Computed values

With r2SCAN+rVV10, we obtain for FeGdSc30Se32Te16 in Pmm2, No. 25 an average volume per atom of 26.6 Å^3/atom.
Calculations on S4Se4TlV4 in Cm, No. 8 with DFT-r2SCAN (remark: the magnetic order is undecided) yield a net magnetization of 0.39 μB per atom.
With r2SCAN+rVV10, we obtain for AsGa2HgP3Sn in Cm, No. 8 an E_b (hydrogenic donor) of 3.7 meV, a hydrogenic donor radius of 127.5 Å and an ε_static (point-charge screening) of 15.1.
With DFT-r2SCAN, we obtain for Tb2FeSi2 in C2/m a bulk modulus B of 92 GPa.
With r2SCAN, with faces that a learned potential relaxed and DFT didn't, we obtain for Ag2CdGeO4 in I-42m (face: (0 0 1)) a 5 nm particle formation energy from slabs optimized with a machine learning potential rather than DFT of -0.928 eV atom⁻¹.
With r2SCAN+U+rVV10, we obtain for Ba2Ti6O13 in C2/m a net magnetization of 0.00 μB per atom.
With DFT-PBEsol, we obtain for HfInIr2 in Fm-3m, No. 225 a formation energy from the elements of -0.55 eV atom⁻¹.
With DFT-r2SCAN, we obtain for Cs2F4O8W3 in C2, No. 5 a G-modulus of 18 GPa and a modulus of elasticity in tension of 45 GPa.
Calculations on the (100) surface of NaAlGeO4 in Pna21 with DFT-r2SCAN yield a γ_surf of 1.14 J m-2.
With DFT-r2SCAN, we obtain for La2NiSi in P21/m, No. 11 a net magnetization of 0.00 μB per atom.
With DD-r2SCANH with spin-orbit coupling, we obtain for AsGeHf2S4 in P-3m1, No. 164 a smallest vertical gap relative to the band gap E_g, both from DD-r2SCANH of 0.71 eV.
With r2SCAN+rVV10, we obtain for Mg3Se5Sr2 in C2/m, No. 12 a bulk modulus B of 56 GPa.
With r2SCAN+U+rVV10, we obtain for MoO6TaTh in Pna21, No. 33 a net magnetization of 0.00 μB per atom.
Calculations on O3TiTl2 in Pnma, No. 62 with r2SCAN+rVV10 yield a G-modulus of 16 GPa and a modulus of elasticity in tension of 42 GPa.
Calculations on ordered Hf0.2Ti0.8Ni3 in P4/m, No. 83 with DFT-r2SCAN yield a G-modulus of 104 GPa and a modulus of elasticity in tension of 268 GPa.
Calculations on Be7Mg4SiTe12 in P1, No. 1 with HSEsol yield a computed E_g of 1.42 eV.
Calculations on MgO2Ti in R-3m, No. 166 with DFT-HSE06 yield a computed E_g^dir of 1.70 eV, a D_calc of 4.44 g cm⁻³ and a decomposition energy (negative if stable) of 131 meV/atom.
Calculations on copper aluminum ditelluride in Pmc21, No. 26 with a search for surface states (r2SCAN+rVV10) yield a computed portion of the bandgap spanned by surface states of 0.00 eV, a computed in-gap extent of occupied surface states above the bulk VBM of 0.00 eV and a computed in-gap extent of unoccupied surface states below the bulk CBM of 0.00 eV.
With DFT-r2SCAN, we obtain for lutetium pyrosilicate in P41212, No. 92 an average volume per atom of 11.7 Å^3/atom. As measured, it has a volume of 11.70 Å³/atom (293 K, diffraction).
Calculations on a (100) slab of Hf3O20Sn7 in Cmmm, No. 65 with DFT-r2SCAN yield a γ_surf of 1.26 J m-2.
Calculations on ordered Sr0.5Ca0.5Te0.5Se0.5 in Pmmn, No. 59 with r2SCAN+rVV10 yield a bulk modulus B of 44 GPa.
Calculations on the (11-21) surface of Fe2P-type Pt2Ge in P-62m (another cut) with DFT-r2SCAN (remark: perhaps lowered by a distortion) yield a γ_surf of 1.22 J m-2.
With r2SCAN+rVV10, we obtain for Ru2VGa in Fm-3m an average volume per atom of 13.2 Å^3/atom.
Calculations on a neutral vacant Si site in As2H7Si2 in P-1, No. 2 (μ_Si at the Si-rich limit) with DFT-r2SCAN yield a defect formation enthalpy ΔH_f of 0.22 eV.